- Co₃Ni₃Cd₂N₂ (Pmmm), +4.5% strain along [100], no Poisson relaxation: PBEsol DOS within ~0.2 eV of E_F 0.880 states/eV per atom, spin polarization around the Fermi energy -49.82 %, highest spin magnetic moment among all atomic sites 1.067 μ_B, strain energy 22.52 meV/atom, uniaxial stress (tension positive) 13.55 GPa
- Sn₂GeSiO₈ (C2), [100] axis strained uniaxially by +3%: RPBE mean atomic volume 17.4 Å³ per atom
- Ca2CdCuS4 (P4/mmm): LDA mean atomic volume 19.5 Å³ per atom
- Al2GeSiO7 (Cm): MACE-MPA-0 (machine-learned potential) ΔH_f -2.71 eV atom⁻¹
- MnP-type NiGe, +3% [100]/[010] shear strain: PBE nearest-neighbor distance averaged over all atoms 2.354 Å, shortest Ge–neighbor distance in the first coordination shell 2.354 Å, distance from germanium to the furthest atom in its first coordination sphere 2.524 Å
- CoPtAl₂ (P3m1): MACE-MPA-0 (machine-learned potential) B_0 150 GPa
- CsBaBr₃ (Pnma): PET-OMat-S (machine-learned potential) ΔH_f -2.18 eV atom⁻¹
- Ga₃Al₂Sb₅ (R3m), +4.5% (0001) biaxial strain: PBE mean atomic volume 32.2 Å³ per atom
- wurtzite AlN (P63mc), +1.5% biaxial strain in the (0001) plane, other dimensions held: r²SCAN (remark: without LO-TO splitting) highest phonon wavenumber at q = 0 (without LO–TO splitting) 722 cm⁻¹ [observed: AlN (F-43m): highest zone-centre phonon = 646 cm⁻¹ (film, infrared spectroscopic ellipsometry)]
- Zn₈S₃Se₃Te₂ (P3m1): Stillinger-Weber (force field) lowest ω_opt(Γ) (< 0 if imaginary) 29.11 cm⁻¹
- Pb2SnTiO6 (P4mm): PBEsol (remark: without LO-TO splitting) highest phonon wavenumber at q = 0 (without LO–TO splitting) 730 cm⁻¹
- PtCdS₂ (P4/mmm): PBEsol elastic constant C13 54.97 GPa, elastic constant C33 238.1 GPa, elastic constant C44 19.51 GPa, ν_VRH 0.353, longitudinal sound speed in the polycrystalline material 4.429 km s⁻¹, transverse sound velocity v_t of the polycrystalline aggregate 2.108 km s⁻¹
- ScTaO₄ (P-4m2): PBE0 theoretical E_g^dir 5.116 eV
- GeZr₂O₆ (C2): HSE06 theoretical band gap E_g 6.09 eV
- Sc₅InN₆ (Cmmm): PBE electron effective mass m* 0.28 m₀
- GaAl3As3Sb (Ima2): r²SCAN (remark: doubtful: it includes the strain energy of another functional's geometry) energy relative to the ordered R3m structure 3.302 meV/atom